Hf3TiCN3 (Pmmm) was studied in DFT-PBEsol, where its a equals 3.158 Å, its cell length b equals 4.463 Å, its cell length c equals 6.313 Å, its mass density equals 11.89 g/cc and its mean NN distance equals 2.216 Å.
Rb$_2$VCl$_3$F (#71) (under uniaxial strain of +1.6% in the [001] direction) was studied in DFT-HSE06 (remark: not the ground state), where its a equals 4.219 Å, its cell length b equals 5.094 Å, its cell length c equals 16.97 Å, its mass density equals 3.163 g/cc, its mean NN distance equals 2.623 Å and its shortest F–X distance (X in the first shell) equals 2.109 Å.
Within DFT-PBEsol, Sr$_4$Sb$_2$O (#107) (under uniaxial strain of +2% in the [001] direction) is found to have an a of 4.898 Å, a cell length c of 17.54 Å, a mass density of 4.814 g/cc, a mean NN distance of 2.851 Å, a shortest O–X distance (X in the first shell) of 2.462 Å and a first-shell O bond distance (max.) of 2.592 Å.
Within DFT-r2SCAN, wurtzite-derived Zn$_2$PN$_3$ (under uniaxial strain of -2% in the [100] direction) is found to have an a of 9.142 Å, a cell length b of 5.485 Å, a cell length c of 4.948 Å, a mass density of 5.455 g/cc, a mean NN distance of 1.748 Å and a shortest P–X distance (X in the first shell) of 1.608 Å. Measurements on Zn2PN3 (Cmc21) find a = 9.418, b = 5.44, c = 4.948 Å (powder X-ray diffraction, on the paper's own axes).
orthorhombic WP$_2$ (biaxial ε$_∥$ = -2%, (100) plane) was studied in DFT-r2SCAN, where its a equals 3.227 Å, its cell length b equals 10.95 Å, its cell length c equals 4.891 Å, its mass density equals 9.448 g/cc, its mean NN distance equals 2.241 Å and its shortest P–X distance (X in the first shell) equals 2.132 Å. Experiment gives WP2 (Cmc21) a = 3.168, b = 11.165, c = 4.975 Å (295 K, X-ray diffraction, on the paper's own axes). Experiment gives unstrained WP2 (MoP2 type, Cmc21) a density of 9.17 g/cm³.
RbY2InS4 (P-6m2) was studied in DFT-r2SCAN, where its a equals 4.021 Å, its cell length c equals 15.17 Å, its mass density equals 3.959 g/cc, its mean NN distance equals 2.887 Å, its shortest Y–X distance (X in the first shell) equals 2.760 Å and its first-shell Y bond distance (max.) equals 2.760 Å.
ZrSn2S4Se2 (P3m1) (at 2 GPa) was studied in r²SCAN+D3(BJ), where its a equals 3.682 Å, its cell length c equals 17.30 Å, its mass density equals 5.028 g/cc, its mean NN distance equals 2.587 Å, its shortest Zr–X distance (X in the first shell) equals 2.545 Å and its first-shell Zr bond distance (max.) equals 2.677 Å.
the sodium indium bromide Na$_2$In$_3$Br$_5$ (#12) was studied in DFT-r2SCAN, where its a equals 14.61 Å, its cell length b equals 4.442 Å, its cell length c equals 11.50 Å, its mass density equals 4.083 g/cc, its mean NN distance equals 3.034 Å and its conventional unit cell angle β equals 120.5 degrees.